Calculated properties

crystal & space group & system & method & remark & calculated band gap E$_{g}$ [eV] & experiment \\
\hline
BaGeO3 & Amm2 & - & HSE06@PBE & - & 2.5 & - \\
TiW & P4/mmm & - & revPBE & - & 0.0 & - \\
tetragonal perovskite barium titanium oxide & - & +1.5% isotropic strain within the (100) plane & DFT (PBEsol) & - & 1.8 & unstrained BaTiO3 (tetragonal, P4mm): band gap 3.3 eV \\
C$_{2}$HfSi & P3m1 & +1.5% isotropic strain within the (0001) plane & DFT (PBE) & - & 0.8 & - \\
GeSi5N8 & Pm & +1.6% biaxial strain in the (001) plane & HSE06@PBE & - & 5.3 & - \\
GeS (germanium monosulfide) & - & sheet, same cell size and shape as GeSe & DFT (PBEsol) & - & 1.5 & - \\
O$_{6}$RuSr$_{2}$Ti & P4/mmm & - & revTPSS & - & 0.0 & - \\
HfSi4C5 & P3m1 & on the lattice of GeSi4C5 & DFT (PBEsol) & - & 1.0 & - \\
AlAs$_{4}$B$_{3}$ & Imm2 & - & DFT-LDA & - & 0.4 & - \\
B$_{4}$C$_{4}$CuLi$_{3}$ & P2/m & - & DFT (PBEsol) & doubtful: the gap is so narrow that the bands may be crossed or inverted & 0.1 & - \\
Ag$_{3}$In$_{5}$ & Amm2 & - & r2SCAN+D4 & - & 0.0 & - \\
P$_{2}$S$_{3}$Zr$_{3}$ & P$\bar{6}$2m & -0.5% axial strain in the [0001] direction & LAK & - & 0.0 & - \\
WCrO6 & P4/mmm & on the lattice of WMoO6 & DFT (PBE) & - & 0.0 & - \\
ordered ZnS$_{0.6}$Se$_{0.2}$Te$_{0.2}$ & C222$_{1}$ & - & PBE0 & - & 3.1 & - \\
Ba$_{2}$BiO$_{6}$Ta & Amm2 & same cell size and shape as Pb$_{2}$BiTaO$_{6}$ & r2SCAN meta-GGA & - & 1.0 & Ba2BiO6Ta (R-3): band gap 3.2 eV (film, 40 nm, optical absorption) \\
KIO$_{3}$ (potassium iodate) & P1 & - & PBE+D3 & - & 2.1 & optical gap 4.02 eV (single crystal, 298 K, optical absorption edge) \\
HfO2 & P42/nmc & - & GW (G0W0@LDA) & - & 6.5 & HfO2 (phase not stated): band gap 5.9 eV \\
ordered W$_{0.5}$Mo$_{0.5}$N & P$\bar{6}$m2 & - & DFT-LDA & - & 0.0 & - \\
Ag2In4Sn & I4mm & +2.4% biaxial strain in the (100) plane, other dimensions held & DFT (PBEsol) & - & 0.0 & - \\
HfN$_{4}$Sn$_{2}$ & P2$_{1}$/m & at 5 GPa & DFT (PBEsol) & - & 1.0 & - \\
Al$_{2}$EuSi$_{2}$ & P$\bar{3}$m1 & +1% axial strain in the [0001] direction & DFT (PBE) & - & 0.0 & - \\
TaO$_{2}$F (tantalum dioxyfluoride) & P4$_{2}$/mmc & at 3 GPa & HSE06@PBE & - & 3.9 & TaO2F (perovskite-type with empty A site, Pm-3m) at ambient pressure: band gap 4.1 eV (powder, diffuse reflectance) \\
ZrPtS4 & P2/m & -3% uniaxial strain along [010] & GW (G0W0@PBE) & - & 1.2 & - \\
ordered Cd$_{0.5}$Hg$_{0.25}$Zn$_{0.25}$S & P3m1 & same cell size and shape as Cd$_{2}$HgZnSe$_{4}$ & PBE0@PBE & - & 1.9 & - \\
PbSi5C6 & P3m1 & -0.8% biaxial strain in the (10-10) plane & GFN1-xTB (tight binding) & - & 1.6 & - \\
ScPb2TaO6 & Pmm2 & -2% uniaxial strain along [001] & DFT (PBEsol) & - & 2.4 & - \\
V$_{2}$O$_{5}$ (vanadia) & P2$_{1}$/c & - & DFT (PBEsol) & - & 1.5 & V2O5 (orthorhombic layered (Pmmn)): optical gap 2.3 eV (single crystal, 300 K, transmission EELS) \\
ordered CuGa$_{0.5}$In$_{0.5}$Se$_{2}$ & I$\bar{4}$ & +2.4% isotropic strain within the (001) plane & r2SCAN meta-GGA & - & 0.2 & - \\
SnCl4 & P2/c & - & DFT (PBE) & - & 2.3 & - \\
La2YLuO6 & Pm & +3% uniaxial strain along [100], other dimensions held & DFT (PBE) & - & 4.0 & - \\
ordered In$_{0.75}$Al$_{0.25}$P$_{0.75}$As$_{0.25}$ & P3m1 & - & DFT-LDA & - & 0.4 & - \\
w-boron arsenide & - & - & HSE06 hybrid DFT & - & 1.8 & BAs (zincblende, F-43m): band gap 1.82 eV \\